{"formula": "IrHf", "sg": "P4/mmm", "xc": "HSE06", "formation energy [eV per atom]": -1.01, "experiment": "IrHf (phase not stated): formation enthalpy = -196.1 kJ/mol (crystal structure not reported)"}
{"formula": "Mn₂As", "sg": "P4/nmm", "xc": "r2SCAN", "remark": "doubtful", "volume per atom [Å^3/atom]": 15.7, "experiment": "volume = 14.86 Å³/atom (diffraction)"}
{"formula": "Na₂K₂SeTe", "sg": "P4mm", "xc": "PBEsol", "computed Eg^dir [eV]": 1.862}
{"formula": "ScCuO₂", "sg": "C2/m", "xc": "PET-MAD-S 1.6 (machine-learned potential)", "volume per atom [Å^3/atom]": 12.7, "experiment": "ScCuO2 (P63/mmc): volume = 12.79 Å³/atom (250 K, diffraction)"}
{"formula": "CuCNTe", "sg": "R3m", "xc": "PET-OMat-S+D3(BJ) (machine-learned potential)", "modulus of rigidity (Hill average) [GPa]": 10.67, "isotropic Young's modulus in the Voigt–Reuss–Hill (VRH) scheme [GPa]": 29.56, "elastic tensor component C11 [GPa]": 50.04, "elastic tensor component C12 [GPa]": 30.42, "elastic tensor component C13 [GPa]": 27.06, "elastic tensor component C33 [GPa]": 152.9}
{"formula": "WHfN", "sg": "P31m", "xc": "HSE06", "computed band-gap energy [eV]": 0.00}
{"formula": "zincblende SiGe", "sg": "F4̄3m", "case": "+1.2% (110) biaxial strain", "xc": "TPSSh", "volume per atom [Å^3/atom]": 21.4}
{"formula": "Ba2Li3Al", "sg": "Cm", "xc": "PBEsol", "mean first-shell distance ⟨R⟩ for the Li site [Å]": 3.000}
{"formula": "Pd₂YAs₂", "sg": "P3̄m1", "xc": "PET-OMat-S (machine-learned potential)", "elastic tensor component C44 [GPa]": 13.11, "Poisson's ratio (Voigt–Reuss–Hill average)": 0.394, "longitudinal wave velocity of the polycrystalline aggregate [km s⁻¹]": 4.030, "vt (polycrystal) [km s⁻¹]": 1.684, "θD from the mean sound velocity [K]": 208.6}
{"formula": "Cd₆S₂Te₃Se", "sg": "P1", "xc": "EV93", "effective mass of electrons [m₀]": 0.13}
{"formula": "RhMo₂Nb₂Ta", "sg": "I4mm", "case": "under 8 GPa", "xc": "LDA", "density of states within about 0.4 eV of the Fermi energy [states/eV per atom]": 0.685}
{"formula": "SnZnNb₄C₂", "sg": "P6̄m2", "xc": "PBEsol", "formation energy [eV per atom]": -0.47}
{"formula": "Cs₂SCl₆", "sg": "Fm3̄m", "xc": "DD-r²SCANH", "computed Eg^dir [eV]": 4.247}
{"formula": "Pt2In2Sn", "sg": "P-3m1", "xc": "PET-MAD-S 1.6 (machine-learned potential)", "formation energy [eV per atom]": -0.49}
{"formula": "PtRh₃Mo₄", "sg": "Cmm2", "xc": "r2SCAN", "calculated density [g/cc]": 12.59, "average nearest-neighbor distance ⟨dNN⟩ [Å]": 2.696, "lattice parameter a [Å]": 5.466, "lattice parameter b [Å]": 8.840, "length of lattice vector c [Å]": 4.845, "mean bond length between the Rh site and its 12 nearest neighbours [Å]": 2.745}
{"formula": "AlHg₂AgTe₄", "sg": "I4̄2m", "case": "under 1.5 GPa", "xc": "GW (G₀W₀@r²SCAN)", "computed band-gap energy [eV]": 1.05}